First-principles data

DFT-PBE gives Mg10InPb (P-62m) a computed band gap of 0.00 eV. HSE06@PBE gives Ag3SbO3 (R3c, no. 161) a computed band gap of 2.88 eV. optB88-vdW gives Fe2PtPd (P4/mmm) a computed band gap of 0.00 eV. TPSS gives HfPbO4 (P-4m2, no. 115) a computed band gap of 0.37 eV. DFT (r2SCAN) gives Ge3SiO8 (C2/m, no. 12) (-1% strain applied along the [001] axis) a computed band gap of 3.15 eV. DFT-PBE predicts that NbW2Mo (Pm) (+1.5% uniaxial strain along [100]) has a computed band gap of 0.00 eV. DFT (r2SCAN) predicts that Fe2Tl (Cmmm, no. 65) (remark: not the ground state) has a computed band gap of 0.00 eV. hybrid DFT (HSE06) predicts that TiSi2O6 (C2) (at 5 GPa) has a computed band gap of 6.24 eV. HSE06@PBE predicts that cubic perovskite CaHfO3 (Pm-3m) (at 8 GPa) has a computed band gap of 5.56 eV. DFT-PBE predicts that cubic perovskite PbSnO3 (Pm-3m, no. 221) has a computed band gap of 0.58 eV. Measurements on PbSnO3 (Fd-3m) find a band gap of 2.8 eV (powder, UV-vis diffuse reflectance). DFT-PBEsol predicts that anti-La2O3-type Mg3Sb2 ((10-10) plane strained biaxially by -2%) has a computed band gap of 0.00 eV. In the lab, unstrained Mg3Sb2 (hexagonal, P-3m1) shows a band gap of 0.82 eV. PBE0 gives Ba2TiSnO6 (P4/mmm, no. 123) (external pressure of 12 GPa) a computed band gap of 4.18 eV. HSE06@PBE predicts that RbCl (Fm-3m, no. 225) (lattice parameters set to KCl values) has a computed band gap of 6.74 eV. When unstrained RbCl (NaCl type, Fm-3m) is measured, the band gap is 8.2 eV. DFT-PBEsol predicts that an isolated sheet of BiSbSeTe2 (uniaxially strained in-plane by +1.6%, normal to a shortest lattice vector) has a computed band gap of 0.57 eV. optB88-vdW predicts that Cd4SSeTe2 (Pm, no. 6) ((001) plane strained biaxially by -1.5%) (remark: doubtful: the gap is so narrow that the bands may be crossed or inverted) has a computed band gap of 0.04 eV. DFT (LDA) predicts that Ge3Si3N8 (Imm2, no. 44) ((001) plane strained biaxially by -2%) has a computed band gap of 1.93 eV. HSE06@PBE gives WSeTe (P-3m1, no. 164) ((0001) plane strained biaxially by +1%) a computed band gap of 1.04 eV. optB88-vdW predicts that Ti2SiGe (P-6m2, no. 187) ((0001) plane strained biaxially by -0.8%) has a computed band gap of 0.00 eV. DFT (r2SCAN) predicts that Cs2ClBr (C2/m) has a computed band gap of 4.88 eV. HSE06@PBE gives Ga2Al2PAs3 (P-4m2, no. 115) ((001) biaxial strain, ε_∥ = +1%, ε_⊥ = 0) a computed band gap of 1.87 eV. DFT-PBE predicts that Ti2PbC MAX phase has a computed band gap of 0.00 eV. hybrid DFT (HSE06) gives HfTiO4 (P2/c, no. 13) a computed band gap of 4.75 eV. Experiment gives HfTiO4 (orthorhombic, Pbcn) an optical gap of 3.42 eV (film, as deposited, indirect allowed transition, XPS Hf:Ti 0.48:0.52, optical absorption). LAK gives Zn2SeTe (P3m1, no. 156) a computed band gap of 1.16 eV. Experiment gives ZnSe0.5Te0.5 (alloy, F-43m) a band gap of 2.12 eV. DFT-PBE gives Pt3Ag (Pm-3m) a computed band gap of 0.00 eV.